Simulation summary

KAg2SbS3 (P-1) by r2SCAN+D3 → a-axis lattice constant 6.720 angstrom, b lattice parameter 9.325 angstrom, c-axis lattice parameter 10.824 angstrom, lattice angle α 90.44 degrees, β angle 93.28 degrees, unit-cell parameter γ 90.82 degrees
BaSrTi2O6 (barium strontium titanium oxide) (Fm-3m), single point on the r2SCAN geometry by PBEsol with its own U and V → theoretical band gap Eg 3.00 eV; vs lab value: Ba0.5Sr0.5TiO3 (alloy, Pm-3m): optical gap 3.96 eV (film)
intermetallic ScNi2 (Fd-3m) by AM05 → a-axis lattice constant 6.814 angstrom; vs lab value: a = 6.906 Å (diffraction)
Ta4AlC3 (tantalum aluminum carbide) (P63/mmc) by B3LYP (remark: the same as without the splitting, since it is a metal in B3LYP) → highest zone-centre mode frequency (LO/TO splitting included) 682 cm⁻¹
SbSeI (Pnma) by B3LYP (remark: it relaxed far from the starting structure; the highest of several in any direction) → LO phonon frequency at Γ 228 cm⁻¹
ZnBr2 (zinc bromide) (I41/acd) by HSE06 hybrid DFT (remark: it relaxed far from the starting structure) → E_f -1.07 eV atom⁻¹; vs lab value: formation enthalpy -328.7 kJ/mol (298 K)
skutterudite LaRu4Sb12 by DFT (PBE) → second-order elastic constant C33 188 GPa, second-order elastic constant C44 39.1 GPa, second-order elastic constant C66 39.1 GPa
scheelite SrWO4 by HSEsol → theoretical band gap Eg 6.15 eV
c-Hf3N4 by vdW-DF3-opt2 → modulus of elasticity in shear (isotropic) 145 GPa, isotropic Young's modulus 364 GPa, orientation-averaged Poisson's ratio 0.258, second-order elastic constant C11 458 GPa, second-order elastic constant C12 147 GPa, second-order elastic constant C13 147 GPa
intermetallic LuNi (Pnma) by optB88-vdW → average volume per atom 18.5 Å3/atom
intermetallic ScAu (Pm-3m) by rVV10 → E_f -0.80 eV atom⁻¹; vs lab value: formation enthalpy -152 kJ/mol
GdFeO3 (gadolinium iron oxide) (Pnma) by DFT-LDA (remark: without LO-TO splitting) → maximum zone-center phonon frequency (no LO-TO splitting) 630 cm⁻¹; vs lab value: highest zone-centre phonon 640.5 cm⁻¹ (powder, 80 K, Raman)
rutile ZnF2 (P42/mnm) by PBEsol, at 300 K with vibrations, on the crystal relaxed again in that → average volume per atom 11.7 Å3/atom; vs lab value: volume 11.55 Å³/atom (diffraction)
LiCuVO4 (lithium copper vanadium oxide) (Imma) by DFT-LDA → average volume per atom 9.6 Å3/atom; vs lab value: volume 10.29 Å³/atom (diffraction)
Ba6BiB3S12 (P21/c) by optB86b-vdW → average volume per atom 25.1 Å3/atom; vs lab value: volume 25.68 Å³/atom (293 K, diffraction)
rhombohedral CsGeCl3 by r2SCANh → E_f -1.53 eV atom⁻¹